Calculations on monoclinic ordered Ga0.25Al0.75P in Cc with PBE0 yield a calculated E_gap of 3.00 eV. With DFT-LDA, we obtain for a (11-20) film of NaYF4 (about 8 Å thick ({110} on the underlying cubic axes), with Tl for the outermost Y) a calculated E_gap of 3.45 eV. Calculations on tetragonal YScPt2Bi2 in P-4m2 with DFT-LDA yield a calculated E_gap of 0.00 eV. Calculations on tetragonal ordered Hf0.5Ti0.5GeO4 in I-4 with GGA-PBE yield a calculated E_gap of 2.64 eV. With DFT-LDA, we obtain for the (10-10) surface plane of rhombohedral ordered Ga0.5In0.5N in R-3m (5.4 Å thick) a calculated E_gap of 0.00 eV. Measurements on Ga0.5In0.5N (alloy, wurtzite, P63mc) find a band gap of 1.75 eV (film, 295 K, optical absorption). With HSE06@PBE, we obtain for CaAlGa3O7 in P1 a calculated E_gap of 4.51 eV. Calculations on the (100) surface plane of orthorhombic ordered InAs0.5Sb0.5 in Pmn21 (4.5 Å thick) with GGA-PBE yield a calculated E_gap of 1.23 eV. In experiments on InAs0.5Sb0.5 (alloy, zinc blende, F-43m), the band gap is 0.11 eV (film, 5 K, magneto-infrared transmission). With GGA-PBE, we obtain for a (110) film of HfNiSi (about 10 Å thick (on the ordered crystal's own axes), with Sc for the outermost Hf) a calculated E_gap of 0.00 eV. Calculations on the (100) surface of In5As3Sb2 in I-4m2 (4.4 Å film) with r2SCAN meta-GGA yield a calculated E_gap of 1.19 eV. In the lab, InAs0.6Sb0.4 (random alloy without CuPt ordering, F-43m) shows a band gap of 0.12 eV (film, 13 K, photoluminescence). With PBE0@PBE, we obtain for the (001) surface plane of monoclinic ordered Hf0.5Zr0.5O2 in P21/c (10.8 Å thick) a calculated E_gap of 6.08 eV. Calculations on the (010) surface of In2GaAsP2 in Cc (6.2 Å film) with r2SCAN meta-GGA yield a calculated E_gap of 0.79 eV. Calculations on a sheet of rhombohedral boron nitride (3 layers thick) with rev-vdW-DF2 yield a calculated E_gap of 4.19 eV. When BN (R3m) is measured, the optical gap is 6.15 eV (film, 1 layer, 4 K, deep-UV reflectance contrast). With HSE06@PBE, we obtain for monoclinic ordered WS1.5Se0.5 in Cm a calculated E_gap of 1.35 eV. With PBE0@PBE, we obtain for baddeleyite-type NbNO a calculated E_gap of 3.72 eV. In experiments on NbNO (P21/c), the band gap is 2.1 eV (film). With HSE06@PBE, we obtain for the (100) surface plane of stishovite (silicon(IV) oxide) in P42/mnm (10.5 Å thick) a calculated E_gap of 6.68 eV. Measurements on bulk SiO2 (P42/mnm) find an optical gap of 8.75 eV (single crystal, 290 K, optical absorption threshold). With PBE0@PBE, we obtain for the (001) surface plane of monoclinic zirconium(IV) oxide (7.8 Å thick) a calculated E_gap of 6.55 eV. In the lab, bulk ZrO2 (P21/c) shows a band gap of 5.5 eV. With PBE0, we obtain for tetragonal ordered Mg0.5Zn0.5Te in P-4m2 a calculated E_gap of 3.04 eV. Calculations on the (110) surface plane of indium monophosphide (InP) (6.2 Å thick) with PBE0@PBE yield a calculated E_gap of 1.80 eV. When bulk InP (F-43m) is measured, the band gap is 1.34 eV (298 K). With LDA+U, we obtain for the (001) surface plane of tetragonal scheelite bismuth vanadium tetraoxide in I41/a (5.8 Å thick) a calculated E_gap of 2.75 eV. With GGA-PBE, we obtain for rhombohedral In2GeCl3I3 in R3m a calculated E_gap of 0.15 eV. Calculations on the (100) surface plane of orthorhombic ordered GaP0.5As0.5 in Pmn21 (7.9 Å thick) with GGA-PBEsol yield a calculated E_gap of 1.01 eV. In experiments on bulk GaP0.5As0.5 (alloy, F-43m), the band gap is 2.0 eV (300 K). Calculations on the (110) surface plane of tetragonal Na4H3F in P4/mmm (9.6 Å thick) with HSE06@PBE yield a calculated E_gap of 4.30 eV. With GGA-PBE, we obtain for hcp hafnium metal in P63/mmc a calculated E_gap of 0.00 eV. When it is measured, the band gap is 0 eV (a metal, no gap). With HSE06 hybrid DFT, we obtain for ScIn3O6 in Cm a calculated E_gap of 3.38 eV. With GGA-PBEsol, we obtain for the (110) surface plane of orthorhombic chromium tetraboride (CrB4) in Immm (9.7 Å thick) a calculated E_gap of 0.00 eV. Calculations on a sheet of monoclinic ordered GaTe0.5Se0.25S0.25 in Pm (1-layer-thick film) with PBE+D3(BJ) yield a calculated E_gap of 1.41 eV. With PBE+D3, we obtain for trigonal ordered In0.5Ga0.5P in P3m1 a calculated E_gap of 0.72 eV. Experimentally, In0.5Ga0.5P (alloy, F-43m) has a band gap of 1.9 eV (298 K, direct, random alloy (disordered Ga/In)). With HSE06 hybrid DFT, we obtain for the (100) surface plane of orthorhombic GaAl2As3 in Imm2 (8.0 Å thick) a calculated E_gap of 1.78 eV. Calculations on the (0001) surface of 4H-Ge in P63/mmc (13.1 Å film, hydrogen-capped) with GGA-PBE yield a calculated E_gap of 0.31 eV. Calculations on a (001) film of sodium hexafluoroarsenate(V) (NaAsF6) (thickness t ≈ 8 Å (ordered-cell indices)) with DFT-LDA yield a calculated E_gap of 5.07 eV. With GGA-PBE, we obtain for the (10-10) surface of FeBC in P63mc (9.4 Å film) a calculated E_gap of 0.00 eV. With GGA-PBEsol, we obtain for the (001) surface plane of rock-salt stannous selenide (12.1 Å thick) a calculated E_gap of 0.43 eV. In the lab, bulk SnSe (phase not stated) shows a band gap of 0.9 eV (indirect, bulk).